First-principles data

Q: What does PBEsol give for Ba3ZrSn2O9 (barium zirconium tin oxide) (P4/mmm, No. 123)?
A: The a-axis length is 4.162 Å, the unit-cell parameter c is 12.41 Å, the mass density is 6.832 g cm⁻³, the average distance from each atom to its closest neighbor is 2.241 Å, the shortest bond length from O to its first coordination sphere is 2.055 Å and the d_max from O to its first coordination shell is 2.091 Å.

As measured, NbO2 (I41/a) has a volume of 11.68 Å³/atom (diffraction).
Q: What does PBE give for rutile NbO2?
A: The average volume per atom is 12.0 A^3/atom.

As measured, PtGa2 (Fm-3m) has a volume of 17.21 Å³/atom (diffraction).
Q: What does PET-OMAD-S (machine-learned potential) give for fluorite-type PtGa2?
A: The average volume per atom is 17.3 A^3/atom.

As measured, Pb2MoO5 (C2/m) has a volume of 16.98 Å³/atom (diffraction).
Task: estimate the PBE result for lanarkite-type Pb2MoO5.
Answer: average volume per atom 18.7 A^3/atom

Q: What does rSCAN give for SrInMnO4 (I4mm) (remark: not the ground state; doubtful: it includes the strain energy of another functional's geometry)?
A: The enthalpy of formation is -2.14 eV per atom.

Q: What does PW91 give for WC-type NbN?
A: The DOS near E_F (about ±0.2 eV) is 0.115 states/eV per atom.

Task: estimate the Stillinger-Weber (force field) result for ordered CdS0.5Se0.5 (P3m1, No. 156) (under uniaxial strain of +1.5% in the [0001] direction).
Answer: lowest Γ-point phonon frequency excluding acoustic modes (imaginary reported as negative) 84.00 cm-1

Q: What does r2SCAN give for Ta3NbCN3 (Cm) (at 3 GPa)?
A: The a-axis length is 13.16 Å, the lattice parameter b is 3.183 Å, the unit-cell parameter c is 5.496 Å, the mass density is 10.94 g cm⁻³, the average distance from each atom to its closest neighbor is 2.003 Å and the shortest bond length from N to its first coordination sphere is 1.984 Å.

Q: What does PBE give for TiSiO4 (C222_1, No. 20)?
A: The enthalpy of formation is -2.91 eV per atom.

Q: What does PBEsol give for Mg3PdCu8 intermetallic (P-4m2, No. 115)?
A: The DOS near E_F (about ±0.4 eV) is 0.354 states/eV per atom.

Experiment gives TiO2 (TiO2(B)) a band gap of 3.0 eV (n-type).
Task: estimate the r²SCAN+rVV10 result for cubic TiO2 (Fm-3m, No. 225).
Answer: calculated band gap 1.49 eV

When unstrained CuCl (sphalerite, F-43m) is measured, the band gap is 3.4 eV (4.2 K, direct).
Q: What does GW (G0W0@LDA) give for wurtzite CuCl (biaxially strained by -1% in the (0001) plane)?
A: The calculated band gap is 1.58 eV.